DFT results

When a neutral Cd-on-Pb antisite defect in PbCdPF (space group P4/nmm) (32-atom supercell) is calculated with HSEsol, the calculated max. energy gap near E<sub>F</sub> is 0.955 eV and the calculated electronic gap between occupied and empty levels is 0.955 eV.
We ran PBE on the (010) surface of Ge<sub>5</sub>STe<sub>4</sub> (space group Cm) (4.2 Å thick film) and found that its ⟨d<sub>NN</sub>⟩ is 2.691 Å, its film thickness measured between the outermost atomic centers is 2.338 Å and its shortest interatomic distance is 2.423 Å.
We ran PBE on PbCdSeTe (space group R3m) and found that its bulk elastic modulus is 47 GPa.
When the (110) surface of zinc blende CdSe (8.6 Å thick film) is calculated with LDA, the electron affinity (EA) is 4.54 eV. When CdSe (P63mc) is measured, the electron affinity is 4.95 eV (approximate value).
We ran PBE on NbTiO4 (space group I-4m2) and found that its total magnetic moment per atom is 0.11 Bohr magnetons per atom.
We ran PBEsol on the (0001) surface of C40 NbSi<sub>2</sub> (6.6 Å thick film) and found that its ⟨d<sub>NN</sub>⟩ is 2.582 Å, its film thickness measured between the outermost atomic centers is 4.460 Å and its shortest interatomic distance is 2.553 Å.
We ran revPBE on Te<sub>4</sub>Se<sub>5</sub> (space group P1) (remark: doubtful: it includes the strain energy of another functional's geometry) and found that its mixing energy relative to Te and Se in the P3121 structure is -12.27 meV atom⁻¹.
We ran PBE on a neutral S-site vacancy (site 1 of 3) in HfZrS<sub>3</sub>Se (space group P3m1) (24-atom supercell) and found that its maximum site-projected spin moment is 0.000 μB.
When BaCa<sub>2</sub>As<sub>2</sub> (space group Cmc2<sub>1</sub>) is calculated with SevenNet-l3i5 (machine-learned potential), the bulk elastic modulus is 34 GPa.
When a (100) film of In6Al (about 12 Å thick, with Cd for the outermost In) is calculated with PBEsol, the work function is 3.67 eV.
We ran r2SCAN on the (11-20) surface of CuPt-ordered InGaAs2 (space group R3m) (12.5 Å film) and found that its electron affinity (EA) is 4.05 eV.
When a two-dimensional (2D) nanosheet of α-PbO (space group P4/nmm) (3-layer stack) is calculated with LDA, the calculated smallest direct gap is 1.969 eV. In the lab, bulk PbO (P4/nmm) shows a smallest direct gap of 2.84 eV (300 K, optical absorption).
When a neutral Cd-site vacancy (site 5 of 5) in Cd<sub>5</sub>S<sub>3</sub>Se<sub>2</sub> (space group R3m) (30-atom supercell) is calculated with PBE+D4 (remark: doubtful), the net spin magnetic moment per cell is 0.446 μB and the maximum site-projected spin moment is 0.125 μB.
We ran HSE06 on GeBiSbTe4 (space group R3m) (remark: doubtful: the step to a band edge, which was taken from another method's bands, may not hold here) and found that its calculated band-gap energy is 0.35 eV. Experimentally, GeBiSbTe4 (trigonal, R-3m) has a band gap of 0.2 eV.
We ran PBE0@PBE on rutile HfO<sub>2</sub> and found that its calculated smallest direct gap is 6.586 eV. Experimentally, HfO2 (phase not stated) has a smallest direct gap of 5.9 eV.
We ran PBE on the (100) surface of CoPd (space group C2/m) (17.4 Å thick film) and found that its ⟨d<sub>NN</sub>⟩ is 2.515 Å, its film thickness measured between the outermost atomic centers is 15.36 Å and its shortest interatomic distance is 2.404 Å.
When a Ga substitutional on Sn in Ge<sub>3</sub>Sn (space group P3m1) (11.1% Ga substitution) is calculated with PBE, the a-axis length is 4.193 Å, the c is 6.965 Å, the doped-site bond distance d<sub>avg</sub>, averaged over the 4 nearest neighbours is 2.489 Å and the change in cell volume per atom is -1.357 %.
When the (010) surface of W<sub>3</sub>Re (space group Immm) (6.6 Å thick film) is calculated with LDA (remark: doubtful: it includes the strain energy of another functional's geometry), the surface formation energy is 3.56 J m-2.
We ran LDA on MgCdHgZnTe<sub>4</sub> (space group I-4) and found that its hole effective mass (harmonic mean over directions) is 0.163 m_e, its highest Gamma-point phonon wavenumber of the calculated cell is 262.1 cm⁻¹, its energy of mixing ΔE<sub>mix</sub> (reference states: MgCd<sub>2</sub>ZnTe<sub>4</sub> and MgHg<sub>2</sub>ZnTe<sub>4</sub>, both in space group I-4) is 0.422 meV atom⁻¹, its VRH shear modulus G is 16.55 GPa, its isotropic Young's modulus in the Voigt–Reuss–Hill (VRH) scheme is 44.41 GPa and its C<sub>11</sub> is 59.95 GPa.
We ran HSEsol on the (100) surface of InGaAsSb (space group Pmm2) (19.7 Å film) and found that its ionization energy is 5.00 eV.
When neutral Cu at an interstitial site in α-cristobalite SiO<sub>2</sub> (in the oxygen-rich limit, using a cell of 24 atoms) is calculated with SevenNet-l3i5 (machine-learned potential), the formation energy E<sub>f</sub> is 3.61 eV.
When the (0001) surface of Sc<sub>2</sub>O<sub>3</sub> (space group R-3c) (9.6 Å thick film) is calculated with PBE, the ionization energy is 8.03 eV.
We ran LDA on a two-dimensional (2D) nanosheet of BiP<sub>2</sub>V<sub>3</sub>C<sub>6</sub> and found that its enthalpy of formation is 0.69 eV/atom.
We ran PBEsol on In<sub>2</sub>Ga<sub>2</sub>Al<sub>2</sub>Sb<sub>5</sub>As (space group Cm) (two dopants in close proximity) and found that its d<sub>min</sub>(As–As) is 4.166 Å.
We ran rVV10 on the (001) surface of NaCl-type ScC (9.3 Å thick film) and found that its work function is 4.35 eV.
We ran LDA on a sheet of Janus PtSSe (space group P3m1) (3 layers) (remark: doubtful) and found that its D(E) averaged from about 0.2 eV below to about 0.2 eV above E<sub>F</sub> is 0.149 states/eV per atom.
We ran SevenNet-0 (machine-learned potential) on C substituting for P in rock-salt InP (space group Fm-3m) (1 in 16) and found that its energy of substitution is 3.63 eV.
When the (10-10) surface of 2H-SiC (space group P6<sub>3</sub>mc) (film thickness: 16.0 Å, termination: H) is calculated with WC, the electron affinity (EA) is 2.49 eV.
We ran PBEsol on a neutral Hf-site vacancy (next to 6 N) in Hf<sub>4</sub>CN<sub>3</sub> (space group Pm-3m) (supercell size: 32 atoms, reference: pure elements) (remark: doubtful) and found that its formation energy E<sub>f</sub> is 3.07 eV.
We ran r²SCAN+D3(BJ)-ATM+SOC on Sr<sub>2</sub>HgSn (space group I4/mmm) and found that its mean atomic volume is 31.8 Å³/atom.
When the (001) surface of Ti3CN2 (space group I4/mmm) (19.1 Å film) is calculated with r²SCAN+rVV10, the D(E) averaged from about 0.2 eV below to about 0.2 eV above E<sub>F</sub> is 0.339 states/eV per atom.
When a Ga substitutional on Zn (site 4 of 5) in 15R-ZnS (1/20 substitution) is calculated with PBE0, the calculated electronic gap between occupied and empty levels is 0.000 eV.